* MoCo3Si5 (I-4m2): DFT (LDA) density of states within about 0.4 eV of the Fermi level 0.306 states/eV per atom
* Zr3GaO (Cmcm): DFT (LDA) density of states within about 0.4 eV of the Fermi level 0.611 states/eV per atom
* Heusler Co2FeSi: OFR2 density of states within about 0.4 eV of the Fermi level 0.867 states/eV per atom, largest spin moment on one atom 2.906 μB [expt.: ordered moment = 2.6 μB (L2_1 full Heusler, for Fe, 300 K, XMCD at L2)]
* Ca4Pt2Pd(10-11) (R-3m), 8.3 Å film: DFT-r2SCAN calculated band gap 0.0 eV
* CaLaPdCu (F-43m), Lu substituting for La, 1 in 8: DFT-HSE06 density of states within about 0.4 eV of the Fermi level 0.546 states/eV per atom
* Pt3CuAl6(11-20) (P3m1), 4.2 Å film: HSE03 (remark: doubtful) density of states within about 0.2 eV of the Fermi level 0.367 states/eV per atom
* Ti2Ni2GeSi (Pmc21), (010) surface, 14.0 Å film: DFT-HSE06 work function 3.8 eV
* CoAgCu4(110) (P4mm), 5.5 Å film: r2SCAN+rVV10 work function 4.6 eV
* LuGe2TaO8 (I-4): DD-r2SCANH calculated widest gap near the Fermi level 5.997 eV, calculated gap between filled and empty levels 5.997 eV
* Zr2Nb2C3 (R3m), neutral native carbon interstitial (C(i)), 28-atom cell: vdW-DF3-opt1 density of states within about 0.4 eV of the Fermi level 0.402 states/eV per atom
* zinc selenide(010) (Pmmn), 12.3 Å film: DFT-r2SCAN ionization potential 5.9 eV [expt.: ZnSe (phase not stated): ionisation energy = 6.82 eV (photothreshold)]
* VTa2NbC4 (I-4m2), neutral vacancy on the niobium sublattice (v(Nb)), 32-atom cell, from the pure elements: DFT-r2SCAN defect formation energy 4.5 eV
* η-AuSn4(010) (Ccce), 17.6 Å film: DFT-r2SCAN surface energy 0.5 J/m²
* NbPtCu3Ni (R3m): SevenNet-0 (machine-learned potential) energy of formation -0.2 eV per atom
* In3Ga5P7As (Cm), Cd substituting for Ga (site 2 of 5), 1 in 10: DFT-r2SCAN lattice constant a 27.27 Å, lattice constant b 3.987 Å, lattice constant c 6.942 Å, mean distance from the doped site to its 4 nearest neighbours 2.533 Å, change in volume per atom 1.269 %
* HfGe2BiO8(100) (I-4m2), 10.2 Å film: DFT-HSE06 calculated band gap 0.0 eV
* Nb5Mn4Ru(110) (P4/mmm), 4.3 Å film: HISS (remark: doubtful: it includes the strain energy of another functional's geometry) surface energy 1.7 J/m²
* Ga8Se3S5 (P1), substitutional chlorine on the selenium site (Cl(Se)) (site 1 of 3), 1 in 6: r2SCAN+D3(BJ) (remark: doubtful: the moment doesn't fit the electron count, so bands are partly filled on this k-mesh) net spin moment of the cell 0.778 μB, largest spin moment on one atom 0.077 μB
* Pd4Sn (Fdd2), neutral palladium-on-tin antisite (Pd(Sn)), 30-atom cell: DFT-HSE06 density of states within about 0.4 eV of the Fermi level 0.420 states/eV per atom
* ScZr2Fe (Pnma): DFT-r2SCAN energy of formation 0.0 eV per atom
* PtAu3(110) (Pmmm), 11.6 Å film: WC work function 5.5 eV
* ZrPdAg (I4mm): MACE-MPA-0 (machine-learned potential) lowest optical phonon at the zone centre (negative if imaginary) 123.8 cm⁻¹
* SrAg4Zn (P-6m2), Cu substituting for Ag (8-fold site), 1 in 24: DFT-r2SCAN substitution energy 0.3 eV
* Zr2PtGe2 (C2/m): SevenNet-0 (machine-learned potential) energy of formation -0.9 eV per atom